Simulation summary

VMoSi (space group Ima2) by r²SCAN -> density of states N(E) averaged over approximately E_F ± 0.2 eV 0.831 states/eV per atom, orientationally averaged unscreened plasma frequency 3.709 eV, mean ρ_0 × λ over crystal directions 11.99 10⁻¹⁶ Ω m²
In₃Al₂P₂Sb₃ (space group R3m) by GGA-PBEsol -> softest optical mode frequency at q = 0 (negative if unstable) 25.71 1/cm
pyrochlore calcium pyrotantalate, at 2.5 GPa by GGA-PBEsol -> mean atomic volume 12.6 A^3/atom; vs experiment: Ca2Ta2O7 (Fd-3m) at ambient pressure: volume 12.67 Å³/atom (diffraction)
Zr₃NiO (space group Cmcm), +1.5% (010) biaxial strain, out-of-plane dimension fixed by GGA-PBEsol -> softest optical mode frequency at q = 0 (negative if unstable) 87.72 1/cm
CaCu5-type SrPt₅, +2.4% isotropic strain within the (10-10) plane by CHGNet 0.3.0 (machine-learned potential) (remark: without LO-TO splitting) -> ω_max(Γ) 173 1/cm
Cd₂HgZnTe₄ (space group Cm) by HSE -> mean atomic volume 33.7 A^3/atom
α-cristobalite germania (space group P4₁2₁2), +1% isotropic strain within the (110) plane by r2SCAN+D3(BJ)-ATM -> mean atomic volume 14.5 A^3/atom; vs experiment: unstrained GeO2 (P42/mnm): volume 9.23 Å³/atom (diffraction)
D022 VNi₃, uniaxial ε_[001] = +1.6%, ε_⊥ = 0 by MEAM (force field) -> softest optical mode frequency at q = 0 (negative if unstable) 87.51 1/cm
CdMn₂SnO₆ (space group R3) by PET-OMat-S (machine-learned potential) -> bulk modulus B_0 126 GPa
Hf₂Zr₂P (space group P-3m1) by GGA-PBEsol -> E_form -0.46 eV/atom
InAl2GaAs2Sb2 (space group Pm), -1.5% biaxial strain in the (010) plane by r²SCAN -> mean atomic volume 26.8 A^3/atom
W₄ZnGeC₂ (space group P-6m2) by r²SCAN -> crystal density 14.09 g/cm3, average nearest-neighbour interatomic distance 2.268 Å, lattice parameter a 3.083 Å, c-axis lattice parameter 12.85 Å, average of the 3 shortest interatomic distances from the W site 2.122 Å
Pt3Se8 (space group R-3) by M11-L -> density of states N(E) averaged over approximately E_F ± 0.4 eV 0.482 states/eV per atom
NbNi (space group P4/mmm) by MS2 -> mean atomic volume 13.8 A^3/atom
vacancy-ordered double perovskite cesium hexachlorotitanate by BEEF-vdW -> E_form -2.02 eV/atom; vs experiment: formation enthalpy -1797 kJ/mol
CdSn₂I₆ (space group C2/m) by r2SCAN+rVV10 -> softest optical mode frequency at q = 0 (negative if unstable) 20.58 1/cm